Simulation summary

Ge4SnC3 (#156), +1% isotropic strain within the (0001) plane
functional: DFT (LDA)
volume per atom: 15 Å³ per atom

PbRuO3 (Pm-3m)
functional: CHGNet 0.3.0 (machine-learned potential)
volume per atom: 13 Å³ per atom

CuFeOS (#6)
functional: PET-OMat-S (machine-learned potential)
remark: doubtful: it relaxed to a cell whose proportions differ from the given one's by over 8%
volume per atom: 15 Å³ per atom
experiment: CuFeOS (P4/nmm): volume = 15.78 Å³/atom (296 K, diffraction)

LiMgAs (#62)
functional: DFT-PBEsol
volume per atom: 20 Å³ per atom

TaVS5 (#107)
functional: PET-OMAD-S (machine-learned potential)
volume per atom: 31 Å³ per atom

LaGe2TaO6 (P4/mmm)
functional: MACE-MPA-0 (machine-learned potential)
volume per atom: 16 Å³ per atom

SiSSe (#156)
functional: DFT (LDA)
volume per atom: 19 Å³ per atom

Pt2PdNiSi4 (#6), -1% isotropic strain within the (100) plane
functional: MACE-MPA-0 (machine-learned potential)
volume per atom: 14 Å³ per atom

TiS2 (I-42d)
functional: DFT-PBEsol
volume per atom: 24 Å³ per atom
experiment: TiS2 (C2/m): volume = 39.12 Å³/atom (diffraction)

wurtzite AlP, -3.6% isotropic strain within the (11-20) plane
functional: GFN1-xTB (tight binding)
volume per atom: 21 Å³ per atom

VOF3 (#30), -1.5% isotropic strain within the (100) plane
functional: PBE+D3(BJ)
volume per atom: 13 Å³ per atom
experiment: unstrained VOF3 (P21/c): volume = 13.02 Å³/atom (183 K, diffraction)

ZrGeSiN4 (#6)
functional: DFT-PBEsol
volume per atom: 13 Å³ per atom